AlGaO3 (R-3)
functional: DFT-HSE06
theoretical band gap E_g: 6.04 eV
expt.: AlGaO3 (alloy, R-3c): band gap = 6.45 eV (film, XPS energy-loss onset)

SrGeOSe2 (P212121)
functional: DFT-HSE06
theoretical band gap E_g: 3.39 eV
expt.: band gap = 3.16 eV (orthorhombic)

Zr2Sc6KN9 (P-3m1)
functional: DFT-r2SCAN
theoretical band gap E_g: 0.74 eV

Pd3CoFe6 (C2/m)
functional: DFT-r2SCAN
theoretical band gap E_g: 0.00 eV

InMgCuBaSe4 (I-4)
functional: DD-RSH-CAM with spin-orbit coupling
theoretical band gap E_g: 2.23 eV

TaAgO3 (R-3c)
functional: DFT-HSE06
theoretical band gap E_g: 3.48 eV

Al2ZnGeAs4 (P2221)
functional: DFT-HSE06
theoretical band gap E_g: 1.32 eV

IrN4F2 (I41/a)
functional: r2SCAN+rVV10
theoretical band gap E_g: 2.04 eV

PdBa2S2F2 (Cmcm)
functional: G0W0 with spin-orbit coupling
theoretical band gap E_g: 1.90 eV

CdRb2O2 (Cm), non-spin-polarized
functional: DFT-r2SCAN
theoretical band gap E_g: 0.28 eV

ordered Ba0.5Sr0.5H2 (P4/mmm)
functional: DFT-HSE06
theoretical band gap E_g: 1.70 eV

BeB12H12 (I4/mcm)
functional: DFT-r2SCAN
theoretical band gap E_g: 6.04 eV

ordered K0.5Li0.5NbO2 (P-3m1)
functional: DFT-HSE06
theoretical band gap E_g: 2.30 eV

CaFe2O4-type Al2MgO4
functional: DFT-HSE06
theoretical band gap E_g: 7.14 eV

Zn3K14As6O (R-3)
functional: DFT-HSE06
theoretical band gap E_g: 1.27 eV

Hf3N4 (C2/m)
functional: DFT-PBEsol
theoretical band gap E_g: 0.89 eV
expt.: Hf3N4 (I-43d): band gap = 1.8 eV (at an unstated temperature, by x-ray absorption and emission)

Zn8Cd7GdSbTe7Se8 (R3m)
functional: DFT-HSE06
theoretical band gap E_g: 1.12 eV

Cd17Te2 (P321)
functional: r2SCAN+rVV10
theoretical band gap E_g: 0.00 eV

Al2BeC2 (P3m1)
functional: GW (G₀W₀@r2SCAN)
theoretical band gap E_g: 2.30 eV

CuErO2 (P63/mmc)
functional: DFT-HSE06
remark: 4f levels left out
theoretical band gap E_g: 3.99 eV

Mg2PCl (I-42d)
functional: DFT-HSE06
theoretical band gap E_g: 2.65 eV

KYO2 (R-3m)
functional: LAK
theoretical band gap E_g: 4.59 eV

Pb2RbBr5 (I4/mcm)
functional: DFT-HSE06
theoretical band gap E_g: 3.82 eV
expt.: optical gap = 3.42 eV (polarized optical absorption edge)

Ti2BiNaO6 (I4mm)
functional: DFT-HSE06
theoretical band gap E_g: 3.90 eV
expt.: Bi0.5Na0.5TiO3 (rhombohedral perovskite, R3c): band gap = 3.3 eV